Computed values

Formula & Space group & Case & Theory & Calculated band gap [eV] & experimental value \\
\hline
orthorhombic In2La2BaSe7 & Pbam & geometry: r2SCAN-rVV10 & LC-ωPBE & 5.92 & - \\
olivine Cd2GeO4 & - & at the r2SCAN geometry & DD-RSH-CAM with spin-orbit coupling & 4.29 & band gap = 3.15 eV (indirect) \\
tetragonal InBa3S4Cl & I4/mcm & geometry: r2SCAN-rVV10 & PBEsol-1/2 & 3.97 & - \\
Pb3Bi(PO4)3 & Cc & on the r2SCAN structure & G0W0 from r2SCAN & 6.02 & - \\
α-Al2O3 & R-3c & on the r2SCAN structure & r2SCAN's gap plus its shift to 300 K, by r2SCAN's harmonic phonons, and in part a learned potential's expansion of a structure that it relaxed and DFT didn't & 6.20 & band gap = 8.8 eV (α, direct) \\
NaCl-type LiH & - & at the r2SCAN geometry & PBEsol-1/2 & 6.02 & - \\
monoclinic Ca2Mg5Si8O24H2 & C2/m & - & B3LYP & 7.08 & - \\
orthorhombic MnEuO3 & - & - & r2SCANh & 0.00 & - \\
B2 AuCs & - & - & r2SCANh & 1.62 & band gap = 2.5 eV \\
monoclinic Bi3O4Cl & C2/c & at the r2SCAN geometry & evGW0 & 4.14 & optical gap = 2.79 eV (powder, indirect) \\
rhombohedral NaBO2 & R-3c & - & HSEsol & 5.94 & - \\
Hg3AsS4Br & P63mc & on the r2SCAN structure & LC-ωPBE & 7.20 & band gap = 2.43 eV (optical absorption) \\